[SevenNet-l3i5 (machine-learned potential)] CaMn5S6 (space group C2/m, no. 12) (remark: not the ground state): cell volume per atom = 18.3 A^3/atom
[PBE] NaCaLaI6 (space group P312, no. 149): cell volume per atom = 43.5 A^3/atom
[PET-OMAD-S (machine-learned potential)] BeCd2Te3 (space group Imm2): cell volume per atom = 29.6 A^3/atom
[SevenNet-l3i5 (machine-learned potential)] Ga4LuIn3O12 (space group R3, no. 146): cell volume per atom = 12.1 A^3/atom
[PET-OMat-S (machine-learned potential)] PbSi2Ge3 (space group Cm, no. 8): cell volume per atom = 25.0 A^3/atom
[PBEsol] ScInGeSiO7 (space group P1, no. 1): cell volume per atom = 12.2 A^3/atom
[PBEsol] ilmenite cadmium metatitanate: cell volume per atom = 11.8 A^3/atom [experiment: volume 11.85 Å³/atom (diffraction)]
[PBEsol] Pb4TeS3 (space group Pm-3m): cell volume per atom = 28.3 A^3/atom
[PBE] Mg6S3Te2Se (space group P31m): cell volume per atom = 27.1 A^3/atom
[PW91] metallic silver: cell volume per atom = 18.1 A^3/atom [experiment: volume 16.87 Å³/atom (diffraction)]
[rev-vdW-DF2] Sc2Hf2Cu3Ag (space group I4mm, no. 107): cell volume per atom = 17.6 A^3/atom
[PBEsol] AuGaAl (space group P4mm): cell volume per atom = 17.9 A^3/atom